Formula  Symmetry  System  Theory  Result  experiment
rutile SnO$_2$  -  sheared by +1.2% between the [001] and [110] axes  HISS  calculated smallest direct gap 4.387 eV; energy relative to the unstrained cell 0.592 meV/atom; shear stress 1.344 GPa  unstrained SnO2 (rutile, P42/mnm): band gap 3.8 eV (powder, UV-vis-NIR diffuse reflectance)
Ti3Rh2Pt  P4/mmm  -  DFT (r2SCAN)  density of states within about 0.2 eV of the Fermi level 1.104 states/eV per atom; Drude plasma energy (mean over directions) 4.853 eV; Drude plasma energy (in the basal plane) 4.684 eV; Drude plasma energy (along c) 5.173 eV; resistivity times mean free path, ρλ (mean over directions) 7.447 10⁻¹⁶ Ω m²; resistivity times mean free path, ρλ (in the basal plane) 7.668 10⁻¹⁶ Ω m²  -